Simulation summary

| compound | space group | system | theory | remark | result | lab value |
|---|---|---|---|---|---|---|
| GeSi$_2$ | Imma, orthorhombic | - | DFT-PBEsol | - | hole effective mass m$_h$* harmonically averaged over directions 0.171 m_e | - |
| Na2CuGe2O6 | P21/c | - | SevenNet-0 (machine-learned potential) | - | lowest ω$_{opt}$(Γ) (< 0 if imaginary) 35.82 cm⁻¹ | - |
| TaNb$_2$Se$_6$ | C2/m, monoclinic | -1.5% biaxial strain in the (001) plane | PBE+D3(BJ) | - | N(E) within ~0.2 eV of E$_F$ 0.418 states/eV per atom; energy difference ΔE with respect to the unstrained lattice 5.234 meV atom⁻¹; average of the two in-plane principal stresses (tension taken as positive) -2.619 GPa | - |
| VNbAs$_2$Cl$_2$ | P2/m, monoclinic | +2% biaxial strain in the (010) plane | PET-OMat-S (machine-learned potential) | - | mean atomic volume 21.7 A^3/atom | - |
| Al$_5$PAs$_4$ | I-4, tetragonal | -1.5% biaxial strain in the (001) plane | DFT-PBE | - | lowest ω$_{opt}$(Γ) (< 0 if imaginary) 114.5 cm⁻¹ | - |
| Li$_3$Pd | I4/mmm, tetragonal | on the lattice of Li3In | DFT-PBEsol | - | average nearest-neighbor distance 2.903 angstrom; average Pd-site bond length (12 nearest neighbors) 2.937 angstrom | - |
| SnSi3 | R3m | -1.5% uniaxial strain along [0001] | DFT-PBEsol | - | unit-cell parameter a 4.046 angstrom; unit-cell parameter c 19.56 angstrom; mass density 3.646 g/cm^3; average nearest-neighbor distance 2.400 angstrom; minimum first-shell coordination distance d$_{min}$ of Si 2.325 angstrom; d$_{max}$ from Si to its first coordination shell 2.573 angstrom | - |
| Hg$_2$SSe | P3m1, trigonal | -1% uniaxial strain along [0001] | Stillinger-Weber (force field) | - | mean atomic volume 26.5 A^3/atom | - |
| Hg$_2$Zn$_3$SeTe$_4$ | Imm2, orthorhombic | +3% biaxial strain in the (001) plane, other dimensions held | DFT (LDA) | - | average of the two in-plane principal stresses (tension taken as positive) 3.059 GPa | - |
| KO$_3$Br | R3m, rhombohedral | +1.5% shear strain between [0001] and [11-20] | DFT-r2SCAN | - | hole effective mass m$_h$* harmonically averaged over directions 1.429 m_e; energy difference ΔE with respect to the unstrained lattice 0.335 meV atom⁻¹; shear stress τ 0.278 GPa | - |
| InGaS$_2$ | R3m, rhombohedral | - | DFT (LDA) | - | ΔE$_f$ -0.68 eV per atom | - |
| Hf$_2$CN | P4/mmm, tetragonal | - | DFT-r2SCAN | - | N(E) within ~0.2 eV of E$_F$ 0.208 states/eV per atom; average electron speed at the Fermi level 9.525 10⁵ m/s | - |
| Sr$_2$PbHf$_3$O$_9$ | P4/mmm, tetragonal | +1.2% shear strain between [100] and [001] | DFT-PBE | doubtful | electron band mass 0.83 m_e | - |
| CdZnO$_2$ | Cm, monoclinic | +0.5% uniaxial strain along [010] | DFT-PBE | - | mean atomic volume 14.4 A^3/atom | - |
| CoFe | I4$_1$/amd, tetragonal | - | DFT-PBEsol | - | unit-cell parameter a 3.449 angstrom; unit-cell parameter c 7.267 angstrom; mass density 8.821 g/cm^3; average nearest-neighbor distance 2.439 angstrom; closest interatomic contact involving cobalt 2.439 angstrom | CoFe (phase not stated): density = 8.3 g/cm³ (Permendur, nominal 50% Co) |
| Zn$_3$InPAs$_2$ | P-6m2, hexagonal | - | DFT-r2SCAN | - | N(E) within ~0.2 eV of E$_F$ 0.385 states/eV per atom | - |
| Na$_6$TaNbO$_{16}$ | C2, monoclinic | - | DFT (LDA) | doubtful: it includes the strain energy of another functional's geometry | ΔE$_f$ -1.71 eV per atom | - |
| Cs$_2$SnPbI$_6$ | P4/mmm, tetragonal | - | PW91 | - | hole effective mass m$_h$* harmonically averaged over directions 0.061 m_e | - |
| Ni$_2$Si | Fm-3m, cubic | - | DFT-r2SCAN | - | mean atomic volume 12.1 A^3/atom | Ni2Si (P63/mmc): volume = 10.51 Å³/atom (diffraction) |
| KMo2AgC2 | P-6m2 | +0.75% uniaxial strain along [0001] | RPBE | - | N(E) within ~0.2 eV of E$_F$ 0.668 states/eV per atom; energy difference ΔE with respect to the unstrained lattice 0.493 meV atom⁻¹; σ (uniaxial, tension positive) 1.115 GPa | - |
| hexagonal diamond Si | - | -1% uniaxial strain along [1-100] | SCC-DFTB (tight binding) | - | energy difference ΔE with respect to the unstrained lattice 1.031 meV atom⁻¹; σ (uniaxial, tension positive) -1.622 GPa | - |
| La2Lu2N3F3 | Pm | +2% biaxial strain in the (001) plane | MACE-MPA-0 (machine-learned potential) | - | energy difference ΔE with respect to the unstrained lattice 5.367 meV atom⁻¹; average of the two in-plane principal stresses (tension taken as positive) 2.605 GPa | - |
| rock-salt YSe | - | +2.4% biaxial strain in the (001) plane | MACE-MPA-0 (machine-learned potential) | - | mean atomic volume 25.1 A^3/atom | unstrained YSe (Fm-3m): volume = 23.76 Å³/atom (diffraction) |
| ThO2 | Fm-3m | - | DFT-r2SCAN | - | unit-cell parameter a 5.602 angstrom; mass density 9.977 g/cm^3; average nearest-neighbor distance 2.426 angstrom; minimum first-shell coordination distance d$_{min}$ of O 2.426 angstrom; d$_{max}$ from O to its first coordination shell 2.426 angstrom | a = 5.6 Å, density = 9.991 g/cm³ (thorianite) |